DFT results

Calculations on Mg2Mo3O8 (space group P3m1) with r²SCAN yield a V/N of 11.1 Å³/atom. Experimentally, Mg2Mo3O8 (P63mc) has a volume of 10.93 Å³/atom (293 K, diffraction).
With r2SCAN+rVV10, we obtain for Tl2GeSiTe4 (space group I-42m) a V/N of 31.3 Å³/atom.